DFT results

With DFT (PBEsol), we obtain for the ScGeSe(100) surface (No. 129) (7.3 Å thick film) (remark: doubtful: the gap is so narrow that the bands may be crossed or inverted) a calculated minimum direct band gap of 0.236 eV.
With DFT (r2SCAN), we obtain for a neutral vanadium-on-Ni antisite (site 5 of 5) in VMnNi₁₄ (No. 123) (32-site supercell) (remark: doubtful) a mean outward displacement of first-shell atoms from the defect site of 0.009 angstrom and a maximum change in position of a host atom of 0.089 angstrom.
Calculations on the point defect P(Ir) in Ba₂IrO₄ (No. 139) (substitution level 1/5) with DFT (LDA) (remark: doubtful: it includes the strain energy of another functional's geometry) yield a substitution energy of -3.03 eV.
Calculations on Bi substituting for As in In4PAsSb2 (P3m1) (1 in 4) with MACE-MPA-0+D3(BJ) (machine-learned potential) yield a substitution energy of 0.68 eV.
Calculations on Sr₂AuN (No. 166) with vdW-DF2 yield an electron effective mass m* of 0.16 m_e.
Calculations on the (100) surface of BaMnPF (P4/nmm) (7.9 Å film) with r2SCAN+rVV10 yield a surface energy γ of 0.92 J m-2.
Calculations on the point defect V(O)⁰ in Ag₂CrO₂ (No. 164) (35-site supercell) with HISS yield a cell spin magnetic moment of 21.78 μB and a maximum spin magnetic moment on a single atom of 2.631 μB.
Calculations on Ti₉Al₄Ga₂ (No. 8) with N12 yield a magnetization M of 0.00 μ_B/atom.
Calculations on In₆P₅As (No. 6) with MGGAC yield a calculated largest gap near EF of 1.581 eV and a calculated highest occupied to lowest unoccupied eigenvalue gap of 1.581 eV.
Calculations on the point defect Au(Ni) in Ni₂Zr₂Ge₃ (No. 11) (substitution level 1/8) with HISS yield an average DOS within approximately ±0.4 eV of the Fermi level of 0.274 states/eV per atom.
With HISS, we obtain for a 2D slab of W₃Mo₂S₆Se₄ (No. 8) (layer count 2) a calculated band gap of 1.85 eV.
Calculations on the point defect I(Se) (site 3 of 3) in wurtzstannite copper zinc silicon selenide (substitution level 1/16) with hybrid DFT (HSE06) yield a calculated largest gap near EF of 1.222 eV and a calculated highest occupied to lowest unoccupied eigenvalue gap of 0.000 eV. As measured, Cu2ZnSiSe4 (Pmn21) has a band gap of 2.35 eV (roughly, a direct gap, at room temperature, by electrolyte electroreflectance, on a single crystal).
Calculations on Rb2SrZn2SeS3 (Cm) with revTPSS (remark: doubtful: it includes the strain energy of another functional's geometry) yield a formation energy referenced to the C2/m phases of Rb₂SrZn₂S₄ and Rb₂SrZn₂Se₄ of -2.743 meV/atom.
With DFT (PBEsol), we obtain for Nb₇Mo (No. 139) an average DOS within approximately ±0.2 eV of the Fermi level of 1.272 states/eV per atom, a Voigt–Reuss–Hill shear modulus of 26.04 GPa, a Young's modulus E in the Hill approximation of 74.75 GPa, a second-order elastic constant C11 of 225.3 GPa, a second-order elastic constant C12 of 208.1 GPa and a second-order elastic constant C13 of 146.3 GPa.
Calculations on the PuOs₂Si₂(100) surface (No. 139) (4.1 Å thick film) with PBEsol+SOC yield a surface energy γ of 2.43 J m-2.
Calculations on GaAlSeS (P-3m1) with MN12-SX yield a calculated largest gap near EF of 2.021 eV and a calculated highest occupied to lowest unoccupied eigenvalue gap of 2.021 eV.